Simulation summary

1. CeTiN2 in R-3m: r2SCAN bulk modulus B 210 GPa
2. Nb2RuS6 in Cm: r2SCAN bulk modulus B 38 GPa
3. Si2BAsO8 in No. 81: r2SCAN bulk modulus B 39 GPa
4. BeS in Imm2: r2SCAN bulk modulus B 75 GPa; vs expt.: BeS (F-43m): bulk modulus = 105 GPa
5. Ba2BiCdO6 in Fm-3m: r2SCAN+rVV10 bulk modulus B 118 GPa
6. HgPtO2 in No. 12: r2SCAN+rVV10 bulk modulus B 88 GPa
7. Zr2AlN MAX phase: r2SCAN bulk modulus B 151 GPa
8. gadolinium orthoferrite in No. 161: r2SCAN+U bulk modulus B 150 GPa; vs expt.: GdFeO3 (orthorhombic perovskite, Pnma): bulk modulus = 182.9 GPa (single crystal, high-pressure single-crystal X-ray diffraction)
9. Li16Cu5Al11 in No. 216: r2SCAN bulk modulus B 55 GPa
10. BeAl2TiO6 in No. 62: r2SCAN bulk modulus B 231 GPa
11. Lu3PtAu2Sn3 in No. 44: PBEsol bulk modulus B 100 GPa
12. LiAg2Sb in No. 59: r2SCAN bulk modulus B 61 GPa